CHGNet 0.3.0 (machine-learned potential) gives SnCo in Cmcm (remark: doubtful: it relaxed to a cell whose proportions differ from the given one's by over 8%) a mean atomic volume of 17 A^3/atom. rVV10 predicts that InSiS3 in P-31m (+0.5% equibiaxial strain in (0001)) has a mean atomic volume of 23 A^3/atom. hybrid DFT (HSE06) gives Sn3Ge2Si3 in P3m1 (at 2 GPa) a mean atomic volume of 25 A^3/atom. r2SCAN+SOC gives ScGe in Cmcm a mean atomic volume of 19 A^3/atom. PET-MAD-S 1.6 (machine-learned potential) gives Zn2La2AsSbO2 in P4mm a mean atomic volume of 20 A^3/atom. EAM (force field) gives TiTa2W3 in Cmm2 a mean atomic volume of 17 A^3/atom. As measured, InPS4 (I-4) has a volume of 23.87 Å³/atom (diffraction). DFT (LDA) predicts that InPS4 in I-4 has a mean atomic volume of 22 A^3/atom. rVV10 gives Ca2AsPS6 in R3 (+1% biaxial strain in the (0001) plane) a mean atomic volume of 25 A^3/atom.